Calculated properties

Compound & Space group & Case & expt. & Theory & Remark & net magnetic moment μ [Bohr magnetons per atom] \\
\hline
NaTmO2 & I41/amd & +1.5% biaxial strain in the (001) plane & - & DFT (PBE) & - & 0.50 \\
spinel CdCr2O4 & Fd-3m & spins alternating (001) planes & - & DFT (PBEsol) & - & 0.00 \\
FeMn$_3$Ni$_4$ & P4/mmm, no. 123 & +1% biaxial strain in the (001) plane & - & DFT (PBEsol) & - & 2.04 \\
Bi$_2$Co$_2$In$_2$O$_9$ & Pbam, no. 55 & - & - & PBE+U & - & 0.00 \\
MoSe$_4$V & P$\bar{6}$m2, no. 187 & on the lattice of NbMoSe4 & - & DFT-LDA & - & 0.12 \\
Pt$_3$Se$_8$V & P$\bar{3}$m1, no. 164 & +2% uniaxial strain along [1-100] & - & DFT (PBE) & - & 0.14 \\
rutile-type F$_2$V & - & +1% biaxial strain in the (001) plane, other dimensions held & - & r2SCAN0 & - & 1.00 \\
Ag$_3$BGd & Pm$\bar{3}$m, no. 221 & on the lattice of GdRh3B & - & revPBE & - & 1.51 \\
MnNi$_4$PdPt$_2$ & Pmm2, no. 25 & - & - & TPSS & - & 0.91 \\
O3-type CrNaS$_2$ & - & -2% biaxial strain in the (0001) plane & - & DFT (PBE) & - & 0.75 \\
VMn2Hf & Fm-3m & - & - & r2SCAN meta-GGA & doubtful & 0.67 \\
cubic O$_3$RuSr & Pm$\bar{3}$m, no. 221 & at 7.5 GPa & O3RuSr (orthorhombic perovskite, Pnma) at ambient pressure: saturation moment per atom 0.32 μB (single crystal, magnetization) & DFT (PBEsol) & - & 0.26 \\
V3Sb2Se3 & P-62m & - & - & DFT-LDA & - & 0.45 \\
MnPdTe$_2$ & P$\bar{3}$m1, no. 164 & - & - & DFT (PBEsol) & - & 0.87 \\
CrN$_2$Ta & P$\bar{6}$, no. 174 & - & - & LAK & - & 0.38 \\
AlCo & R$\bar{3}$m, no. 166 & - & - & rev-vdW-DF2 & - & 0.30 \\